Calculated properties

crystal	symmetry	case	observed	method	remark	volume [Å³/atom]
BaMgAu2Sn	F222	-	-	DFT-PBEsol	-	25
monoclinic ordered In0.5Al0.5Se	No. 15	-	-	DFT-r2SCAN	-	27
rhombohedral PbPdF6	No. 148	-	-	DFT-r2SCAN	doubtful: two programs disagree under PBEsol	15
orthorhombic HgP2	No. 33	-	-	MS-PBEl	-	23
orthorhombic W2Nb2VTaC6	No. 38	-	-	DFT-r2SCAN	-	11
Ti2V3Cu	R-3m	-	-	DFT-PBEsol	-	14
tetragonal In2AuLa3	No. 123	-	-	r2SCAN+D3(BJ)-ATM	-	29
tetragonal Ag2ScLaF8	No. 139	-	-	DFT-r2SCAN	-	14
rhombohedral SnInAg2Sb2	No. 160	-	-	DFT-PBEsol	-	25
D019 GaFe3	No. 194	-0.8% axial strain in the [0001] direction	unstrained GaFe3 (Pm-3m): volume 12.67 Å³/atom (diffraction)	DFT-r2SCAN	-	12
cubic NbTi	No. 227	-	-	BEEF-vdW	-	18
NaMg4PAs2	P4/mmm	-	-	optPBE-vdW	-	24
Be4Te3Se	Amm2	-	-	DFT-r2SCAN	-	22
monoclinic Mg6Ca3SrBa2	No. 12	-	-	DFT-r2SCAN	-	36
tetragonal AgPd5Te	No. 123	-	-	r2SCAN+rVV10	-	17
orthorhombic BiIn3O7	No. 63	-	-	DFT-r2SCAN	-	13
rhombohedral NiRh3La2	No. 166	-	-	MACE-MPA-0 (machine-learned potential)	-	19
rhombohedral zirconium diselenide	No. 166	-	-	vdW-DF-cx	-	26
trigonal SnBe3S2Te2	No. 156	P = 6 GPa	-	DFT-HSE06	-	19
orthorhombic CdRb2O2	No. 72	-	-	SevenNet-0 (machine-learned potential)	-	22
cubic GaTaF6	No. 225	-	-	DFT-HSE06	-	24
Ga2Al5P7	R3m	-	-	GFN1-xTB (tight binding)	-	22
tetragonal B7PSb6	No. 119	-	-	DFT-PBEsol	-	17
chalcopyrite silver aluminum sulfide	-	P = 1 GPa	AgAlS2 (I-42d) at ambient pressure: volume 20.80 Å³/atom (diffraction)	r2SCAN+D3(BJ)	-	21